First-principles data

Q: What does HSE06 give for monoclinic Pb$_4$SnSe$_5$S (C2/m, No. 12) (remark: doubtful: it includes the strain energy of another functional's geometry)?
A: The formation energy is -0.41 eV per atom.

Task: estimate the PBEsol result for cubic OsAcRb$_2$O$_6$ (Fm$\bar{3}$m, No. 225).
Answer: density of states within about 0.4 eV of the Fermi level 0.472 states/eV per atom

Q: What does r2SCAN+rVV10 give for Sc-site Cd in rhombohedral GaSc$_3$O$_6$ (R$\bar{3}$, No. 148) (1 of 12 replaced)?
A: The net spin moment of the cell is 1 μB and the largest spin moment on one atom is 0.266 μB.

Q: What does PBEsol give for the (110) surface of RhCoZnAl (F-43m) (8.2 Å film)?
A: The calculated band gap is 0.00 eV.

Q: What does PBEsol give for cubic CrNaK$_2$H$_6$ (Fm$\bar{3}$m, No. 225)?
A: The mean electron effective mass is 0.69 electron masses.

Q: What does optB86b-vdW give for Pd substituting for Ta in rock-salt TaC (Fm-3m) (1 in 16)?
A: The density of states within about 0.4 eV of the Fermi level is 0.382 states/eV per atom.

Q: What does HSE06 give for the orthorhombic Al$_2$Ru(001) surface (Fddd, No. 70) (6.6 Å thick)?
A: The calculated band gap is 0.00 eV.
Measurements on bulk Al2Ru (Fddd) find a band gap of 0.3 eV (polycrystal, 95% dense, Arrhenius fit of resistivity above 500 K).

Q: What does LDA give for a 2D slab of monoclinic Ge$_4$SSe$_3$ (P2$_1$/m, No. 11) (3L)?
A: The mean electron effective mass is 0.19 electron masses.

Q: What does PBEsol give for Cu-site Bi in monoclinic SnCu$_2$Te$_3$ (Cm, No. 8) (1 of 10 replaced)?
A: The density of states within about 0.4 eV of the Fermi level is 0.391 states/eV per atom.

Task: estimate the BEEF-vdW result for the tetragonal Al$_5$Co$_4$Ir(110) surface (P4/mmm, No. 123) (8.1 Å thick) (remark: doubtful).
Answer: density of states within about 0.2 eV of the Fermi level 0.671 states/eV per atom

Q: What does optB88-vdW give for Sc substituting for Hf (15-fold site) in Hf2TiPd4As4 (P1) (1 in 6) (remark: doubtful: it includes the strain energy of another functional's geometry)?
A: The substitution energy is -0.56 eV.

Q: What does RS-DDH give for a neutral vacancy on the H sublattice (site 1 of 3) in monoclinic KH$_3$O$_2$ (P2$_1$/c, No. 14) (24-atom host supercell)?
A: The calculated widest gap near the Fermi level is 5.750 eV, the calculated gap between filled and empty levels is 5.750 eV, the net spin moment of the cell is 1 μB and the largest spin moment on one atom is 0.308 μB.